Simulation summary

Mg2Si (Fm-3m)
functional: PBE+D3
shear modulus (isotropic average): 49.5 GPa
effective isotropic Young modulus Y: 116 GPa
polycrystalline Poisson's ratio ν: 0.172
elastic stiffness constant C11: 124 GPa
elastic stiffness constant C12: 26.0 GPa
elastic stiffness constant C13: 26.0 GPa
experiment: shear modulus = 47.6 GPa (Voigt average from measured stiffnesses), Young's modulus = 120 GPa (antifluorite), Poisson's ratio = 0.18, C11 = 121 GPa, C12 = 22 GPa (300 K)

AlB2-type TiB2 (P6/mmm)
functional: revTPSS
bulk modulus B: 267 GPa
experiment: bulk modulus = 246 GPa (ceramic, average over several tests, plate impact tests)

scheelite SrWO4 (I41/a)
functional: BLYP
remark: without LO-TO splitting
highest optical phonon frequency at Γ: 883 cm^-1
experiment: highest zone-centre phonon = 921 cm⁻¹ (room-temperature Raman scattering)

B3 BeSe, using the r²SCAN-relaxed structure
functional: PBE0
calculated bandgap energy: 4.18 eV
experiment: band gap = 4.0 eV